Simulation summary

Cs3ClBr2 (P-6m2) by GGA-PBE => atomic volume 48.2 Å^3/atom
Pd2Ni6GeSi7 (Pm), -2.25% uniaxial strain along [010], other dimensions held by GGA-PBEsol => average distance from each atom to its closest neighbor 2.294 Å, minimum first-shell coordination distance d_min of Ni 2.227 Å, longest Ni bond length in the first coordination shell 2.833 Å
tetragonal Cu2Si2Th (P4/nmm) by r²SCAN => calculated density 8.323 g/cc, average distance from each atom to its closest neighbor 2.543 Å, lattice parameter a 4.128 Å, cell length c 9.727 Å, mean first-shell distance ⟨R⟩ for the Si site 2.405 Å
Ba2PCl (R-3m), +1.6% uniaxial strain along [11-20] by PET-OMat-S (machine-learned potential) => energy relative to the unstrained structure 1.258 meV per atom, stress along the uniaxial loading direction (positive for tension) 0.690 GPa
trigonal LaLuO6Y2 (P3m1) by GGA-PBE => formation energy from the elements -3.43 eV/atom
hexagonal CW (P63mc) by LDA => atomic volume 12.2 Å^3/atom; vs experimental value: CW (P-6m2): volume = 10.38 Å³/atom (300 K, diffraction)
TaSeTe (P3m1) by LDA => DOS near E_F (about ±0.4 eV) 0.724 states/eV per atom
trigonal ordered ZnS0.875Se0.125 (P3m1) by LDA => atomic volume 19.1 Å^3/atom
orthorhombic HfN2Nb (Pmmn) by r²SCAN => DOS(E_F) 0.276 states/eV per atom
4H-GaN (P63mc), started as P63mc by GFN1-xTB (tight binding) => atomic volume 12.8 Å^3/atom
CdZn7Te8 (R3m), +2% biaxial strain in the (0001) plane by GGA-PBE => lattice parameter a 4.495 Å, cell length c 85.57 Å, calculated density 5.294 g/cc, average distance from each atom to its closest neighbor 2.689 Å, minimum first-shell coordination distance d_min of Te 2.671 Å, longest Te bond length in the first coordination shell 2.851 Å
trigonal Al3AsB2N6 (P3m1) by PET-MAD-S 1.6 (machine-learned potential) => stiffness matrix element C11 259.9 GPa, stiffness matrix element C12 225.4 GPa, stiffness matrix element C13 64.42 GPa, stiffness matrix element C33 453.0 GPa, stiffness matrix element C44 -910.7 GPa
rhombohedral CdSi2 (R-3m) by MACE-MPA-0 (machine-learned potential) (remark: without LO-TO splitting) => top zone-centre optical mode 368 1/cm
rhombohedral HfO6Pb2Ti (R3m) by BLYP => effective mass of electrons 1.80 m₀
beta-NbRu by GGA-PBE => DOS near E_F (about ±0.2 eV) 1.630 states/eV per atom, mean Fermi velocity ⟨v_F⟩ 3.266 10⁵ m/s
orthorhombic ordered GaP0.4As0.6 (Imm2) by r²SCAN => effective mass of electrons 0.08 m₀
cubic Ag3Bi (Pm-3m) by optB88-vdW => theoretical E_g 0.00 eV
tetragonal AgTi (P4/nmm) by LDA => atomic volume 15.9 Å^3/atom; vs experimental value: AgTi (P4/mmm): volume = 17.17 Å³/atom (diffraction)
rhombohedral MgN2Sn (R3m) by LDA => calculated density 5.194 g/cc, average distance from each atom to its closest neighbor 2.029 Å, lattice parameter a 3.374 Å, cell length c 16.64 Å, Sn-site bond length averaged over the 4 nearest neighbours 2.082 Å
rhombohedral ordered Ga0.5Al1.5O3 (R3), +2.4% biaxial strain in the (0001) plane by GGA-PBE => lattice parameter a 4.989 Å, cell length c 13.08 Å, calculated density 4.357 g/cc, average distance from each atom to its closest neighbor 1.915 Å, minimum first-shell coordination distance d_min of Al 1.907 Å, longest Al bond length in the first coordination shell 2.024 Å
IrPt2Ni2Si4 (P3m1) by MACE-MPA-0 (machine-learned potential) => atomic volume 15.0 Å^3/atom
Fe3Co6InAl2 (Immm), -3.6% biaxial strain in the (001) plane by GGA-PBEsol => atomic volume 11.1 Å^3/atom
ScCuS2 (P3m1) by GGA-PBE => theoretical E_g 0.88 eV; vs experimental value: band gap = 2.05 eV (powder, diffuse reflection spectroscopy)
orthorhombic AlAs3GaIn (Fdd2) by revTPSS (remark: doubtful: it includes the strain energy of another functional's geometry) => formation energy from the elements -0.30 eV/atom